1. LiAuS (space group Fddd): DFT (PBE) length of lattice vector a 9.022 Å, b-axis lattice constant 9.148 Å, cell parameter along the c axis 11.32 Å; vs observed: a = 8.925, b = 8.969, c = 11.206 Å (153 K, diffraction, on the paper's own axes)
2. NiFe (space group R-3m), (10-10) surface, 5.7 Å film: MACE-MPA-0 (machine-learned potential) γ<sub>surf</sub> 2.3 J m-2
3. ordered Al<sub>0.75</sub>In<sub>0.25</sub>P<sub>0.75</sub>As<sub>0.25</sub> (space group Amm2): DFT (PBEsol) mean nearest-neighbour (NN) distance of aluminum for a coordination number of 4 2.407 Å
4. niobium diselenide (space group P6<sub>3</sub>/mmc), isolated sheet, 4 layers: r2SCAN meta-GGA near-Fermi-level density of states (DOS, window half-width ≈ 0.2 eV) 0.837 states/eV per atom
5. Sc2O3 (space group R-3c), (10-11) surface, 4.4 Å film: WC ionisation energy 4.8 eV
6. AgCuI<sub>4</sub>Na<sub>2</sub> (space group P-42m): PET-MAD-S 1.6 (machine-learned potential) bulk modulus B 20 GPa
7. sodium manganese dioxide (space group P-1), neutral V<sub>Mn</sub>, 32-atom cell, from the pure elements: r2SCAN meta-GGA (remark: doubtful: it includes the strain energy of another functional's geometry) formation energy E<sub>f</sub> 5.3 eV
8. TiMoAlC (space group P-3m1), (11-20) surface, 6.0 Å film: r2SCAN meta-GGA work function Φ 3.6 eV
9. (100) O<sub>4</sub>TiV surface (space group I-4m2), 5.6 Å film: DFT (PBEsol) near-Fermi-level density of states (DOS, window half-width ≈ 0.2 eV) 0.327 states/eV per atom, DOS spin polarization near E<sub>F</sub> 81.77 %, maximum site-projected spin moment 0.798 Bohr magnetons
10. Hg4Cd4Se4Te3S (space group Imm2): Stillinger-Weber (force field) atomic volume 30 Å³ per atom
11. (100) AlIn<sub>2</sub>P<sub>2</sub>Sb surface (space group I4mm), 3.7 Å film: DFT (PBE) average nearest-neighbour interatomic distance 2.457 Å, height difference between the highest and lowest nuclei in the film 3.664 Å, minimum nearest-neighbour distance 2.301 Å
12. HfPt<sub>2</sub>Se<sub>6</sub> (space group C2/m): PBE+D3(BJ) calculated min. direct gap 0.608 eV
13. S<sub>2</sub>Te<sub>2</sub>VW (space group P3m1), Br<sub>Te</sub> (next to 3 V), 1 in 8: DFT-LDA (remark: doubtful) near-Fermi-level density of states (DOS, window half-width ≈ 0.4 eV) 0.381 states/eV per atom, DOS spin polarization near E<sub>F</sub> -7.71 %
14. BiInNi<sub>3</sub> (space group P-6m2), neutral V<sub>Bi</sub>, 30-atom cell, from the pure elements: MACE-MPA-0 (machine-learned potential) formation energy E<sub>f</sub> 0.4 eV
15. Pt (space group Fm-3m), neutral Pt vacancy, 27-atom cell, from the pure elements: DFT (PBEsol) (remark: doubtful: it includes the strain energy of another functional's geometry) formation energy E<sub>f</sub> 1.7 eV; vs observed: Pt (fcc, Fm-3m): vacancy formation energy = 1.51 eV
16. As<sub>2</sub>Re<sub>3</sub>S<sub>3</sub> (space group P-62m), neutral As<sub>Re</sub>, 24-atom cell: DFT (PBEsol) near-Fermi-level density of states (DOS, window half-width ≈ 0.4 eV) 0.567 states/eV per atom